formula & space group & case & lab value & functional & result \\
\hline
GaVAl$_{6}$O$_{12}$ & No. 146 & - & - & SevenNet-l3i5 (machine-learned potential) & VRH shear modulus G 111.6 GPa; Young's modulus E in the Hill approximation 287.6 GPa; highest Γ-point phonon frequency of the simulation cell 744.2 cm^-1; ΔH$_{mix}$ relative to Al$_{3}$GaO$_{6}$ (R$\bar{3}$) and Al$_{3}$VO$_{6}$ (R$\bar{3}$) 6.316 meV atom⁻¹; Poisson's ratio (Hill) 0.288; polycrystalline longitudinal elastic wave velocity v$_{l}$ 9.351 km s⁻¹ \\
ordered Al$_{1.5}$Ga$_{0.5}$O$_{3}$ & No. 8 & N replacing O (NO) (site 3 of 6), 1 in 24 & Al1.5Ga0.5O3 (alloy, R-3c): band gap 7.88 eV (film, XPS energy-loss onset) & LAK & calculated maximum gap around the Fermi energy 3.156 eV; calculated HOMO-LUMO energy gap ΔE$_{HL}$ 1.713 eV \\